First-principles data

TiIrO4 in Cmmm / PBE / density of states within about 0.4 eV of the Fermi level: 0.368 states/eV per atom
PbSb2O3S3 in Cm, neutral vacancy on the O sublattice (site 1 of 2), 27-atom cell, from the pure elements / r²SCAN / defect formation energy: 2.91 eV
FeSi-type RuSi in P213 / PBE0 (remark: doubtful: the step to a band edge, which was taken from another method's bands, may not hold here) / calculated smallest direct gap: 1.405 eV; vs measured: band gap 0.26 eV (electrical transport)
WC-type NbN, (11-20) surface plane, 11.8 Å film / LDA (remark: doubtful: it includes the strain energy of another functional's geometry) / surface energy: 3.48 J/m2
CdPbSeTe in P3m1, (11-20) surface plane, 9.2 Å film / optB88-vdW / electron affinity: 3.68 eV
Ga2TeSe in R3m, nanosheet, 1 layer / r2SCAN+D4 (remark: doubtful) / electron affinity: 3.64 eV
WMoS2Se2 in Cm, nanosheet, 5 layers / PBE+D3(BJ) / calculated band gap: 0.86 eV; vs measured: WMoS2Se2 (alloy, P63/mmc): optical gap 1.74 eV (nanostructure, UV-Vis absorbance)
Pb3Sn2S5 in C2/m, P substituting for S (site 2 of 3), 1 in 15 / PBEsol / calculated gap between filled and empty levels: 0.000 eV